Calculated properties

formula, symmetry, system, method, remark, result, experiment
orthorhombic GaTaO4, Cmmm, uniaxial [100] strain of +2%, AK13, -, computed smallest direct gap 2.619 eV, -
tetragonal Ti2Co, I4/mmm, -, PET-OMat-S (machine-learned potential), -, energy of formation -0.30 eV/atom, -
Ti3Sn, Pm-3m, +0.5% uniaxial strain along [111], r2SCAN, -, "density of states within about 0.2 eV of the Fermi level 1.219 states/eV per atom; energy relative to the unstrained cell 0.321 meV/atom; uniaxial stress, positive in tension 1.129 GPa", -
InGaSeTe, P1, -, LDA, doubtful: it relaxed to a cell whose proportions differ from the given one's by over 8%, volume 26.8 Å³/atom, -
tetragonal MnNi5Sn2N2, I4/mmm, -, r2SCAN, doubtful: the cell and its end members may not have kept one structure, energy of mixing from Mn3SnN and Ni3SnN in the Pm-3m structure -36.24 meV/atom, -
orthorhombic Co2Al2SiGe, Imma, -, rev-vdW-DF2, -, energy of formation -0.41 eV/atom, -
monoclinic PtGe, C2/m, under an applied pressure of 2 GPa, r2SCAN, -, volume 17.9 Å³/atom, PtGe (Pnma) at ambient pressure: volume = 16.08 Å³/atom (diffraction)
monoclinic B3PAsSb, Cm, -, PBEsol, doubtful, static permittivity 10.9, -
CdSc4C2S, P-6m2, on the lattice of MgSc4C2S, PBEsol, -, resistivity from phonons at 300 K (in the basal plane) 64.88 μΩ cm; electron-phonon coupling constant λ 0.614; electrons' mean free path at 300 K 3.021 nm, -
orthorhombic Ti3V2WRh3Ga3, Imm2, -, MACE-MPA-0 (machine-learned potential), -, transverse speed of sound in a polycrystal 3.094 km/s; elastic Debye temperature 423.2 K, -
tetragonal Al5P2AsSb2, I-4m2, -, HSE06, -, computed band gap 1.41 eV, -
monoclinic Pb3Ge3S2Se2Te2, Cm, cell parameters taken from Sn3Ge3S2Se2Te2, PBEsol, -, computed smallest direct gap 0.394 eV, -
cubic LiTaIrAl, F-43m, "biaxially strained by +4.5% in the (001) plane, cell otherwise fixed", r²SCAN+D3(BJ), -, "energy relative to the unstrained cell 70.90 meV/atom; mean in-plane stress, positive in tension 16.08 GPa", -
tetragonal Zr2AuAg, P4/mmm, -, PET-OMat-S (machine-learned potential), without LO-TO splitting, top optical phonon 151 cm-1, -
monoclinic Cd2HgSe2S, Cm, -, r2SCAN, -, energy of formation -0.60 eV/atom, -
tetragonal CoAl4, I4/m, -, RPA@r²SCAN, -, energy of formation -0.13 eV/atom, CoAl4 (γ): formation enthalpy = -161 kJ/mol
MgZrO3, R3c, -, SG4, -, volume 11.4 Å³/atom, -
trigonal Ba3HfSn2O9, P-3m1, -, PBEsol, doubtful, hole mass (harmonic mean over directions) 1.091 m_e, -
rhombohedral SnGeO3, R3, -, HSE06, doubtful: it includes the strain energy of another functional's geometry, energy of mixing from Sn2O3 and Ge2O3 in the R-3 structure 18.96 meV/atom, -
trigonal LiScS2, P-3m1, -, HSE06, -, computed band gap 2.40 eV, -
Ba3Mg3SbAs2H3, R3, -, r2SCAN, without LO-TO splitting, top optical phonon 1027 cm-1, -
orthorhombic FePt3B2, Fmm2, -, HISS, -, volume 11.8 Å³/atom, -
rhombohedral CoPtSi4, R-3m, -, HSE06, -, elastic constant C33 260.3 GPa; elastic constant C44 56.91 GPa; Poisson's ratio (Hill average) 0.366; longitudinal speed of sound in a polycrystal 5.950 km/s; transverse speed of sound in a polycrystal 2.738 km/s; elastic Debye temperature 381.1 K, -
ilmenite-type CaSnO3, -, "(0001) biaxial strain, ε = +2%", rigid-ion Morse (force field), -, volume 13.7 Å³/atom, unstrained CaSnO3 (R-3): volume = 13.29 Å³/atom (diffraction)